Simulation summary

| compound | space group | case | method | remark | result | experiment |
|---|---|---|---|---|---|---|
| AgCo2Sn4 | R-3m | - | PBEsol+DMFT | - | maximum PM-phase persistent d-shell moment 0.137 Bohr magnetons; maximum instantaneous local moment of a d shell 1.347 Bohr magnetons; quasiparticle mass enhancement 1.268 | - |
| S2Se2Te2Zr3 | P-3m1 | (0001) plane strained biaxially by -2% | rev-vdW-DF2 | - | calculated band gap Eg 0.0 eV | - |
| CuHfPd | I4mm | - | r2SCAN+rVV10 | - | calculated band gap Eg 0.0 eV | - |
| Hg7Se5Te2 | R3m | - | PBEsol | - | E_f -0.2 eV/atom | - |
| Ir2LaSn2 | I4/mmm | - | HSE06 | without LO-TO splitting | highest phonon wavenumber at q = 0 (without LO–TO splitting) 227 cm^-1 | - |
| TiCuAgF8 | P3m1 | at 12 GPa | r2SCAN | doubtful | net spin moment 0.1 μ_B/atom | - |
| CrMnO8Sb2 | Cmmm | sheared by +2.25% between the [010] and [100] axes | optPBE-vdW | - | net spin moment 0.6 μ_B/atom | - |
| Cl | Cmce | +2.25% uniaxial strain along [100], other dimensions held | DSH | doubtful: the step to a band edge, which was taken from another method's bands, may not hold here | calculated band gap Eg 6.6 eV | - |
| Ca2Al2Se5 | P-3m1 | - | rev-vdW-DF2 | - | E_f -1.4 eV/atom | - |
| C6H8As2 | P21/c | - | r2SCAN | - | effective mass of electrons 0.42 m0 | - |
| LiS8 | Cm | under 1.5 GPa | HSE06 | - | calculated band gap Eg 0.0 eV | - |
| SeSn2Te | Pmn2_1 | - | TASK | - | effective mass of electrons 0.23 m0 | - |
| WSeS (tungsten sulfoselenide) | C2/m | - | HSE06+D3 | - | configurational energy relative to the ordered C2/m structure containing 65% unlike pairs 11.33 meV atom⁻¹ | - |
| BaCaCdSb2 | Cmc2_1 | uniaxial strain ∥ [100]: +1% | r2SCAN | - | calculated band gap Eg 0.5 eV | - |
| Al7Ni3Pt2Rh2 | P4/mmm | - | LDA | - | DOS near EF (about ±0.4 eV) 0.370 states/eV per atom | - |
| Na2NiO4Pd | P2/m | 120° magnetic spiral | AM05 | - | DOS near EF (about ±0.4 eV) 0.427 states/eV per atom; largest on-site spin moment 1.379 Bohr magnetons; ΔE with respect to the FM-start solution 19.00 meV per Ni atom | - |
| C28H16N2 | C2/c | under 3 GPa | rVV10 | - | mean atomic volume 9 A^3/atom | C28H16N2 (C2/c) at ambient pressure: volume = 10.38 Å³/atom (190 K, diffraction) |
| CuGe2SSe2 | Imm2 | - | PBEsol | - | E_f -0.2 eV/atom | - |
| CdSSe4Zn4 | I-4m2 | - | HSE06 | - | calculated lowest direct bandgap 2.313 eV | - |
| Ag3Cu2IrNi | Cm | - | r2SCAN | - | E_f 0.3 eV/atom | - |
| Ga3LaNi | I4mm | uniaxial strain ∥ [001]: +1.5% | r2SCAN | - | cell parameter a 4.253 Å; unit-cell parameter c 10.38 Å; crystal density 7.196 g cm⁻³; average nearest-neighbor distance ⟨dNN⟩ 2.546 Å; distance from gallium to the closest atom in its first coordination shell 2.382 Å; longest center-to-vertex distance in the Ga coordination polyhedron 2.407 Å | - |
| Ge2Si5Sn | Pmm2 | - | PBEsol | - | E_f 0.1 eV/atom | - |
| M'-yttrium tantalate | P2/c | sheared by +1.2% between the [010] and [001] axes | HSE06 | - | calculated band gap Eg 5.8 eV | YTaO4 (P2/c): optical gap = 5.1 eV (at an unstated temperature, from absorption and luminescence, on a powder) |
| AuCu2GaSe4 | I-42m | under biaxial strain of +2% in the (100) plane, other dimensions fixed | r2SCAN | - | average in-plane stress (tensile positive) 2.688 GPa | - |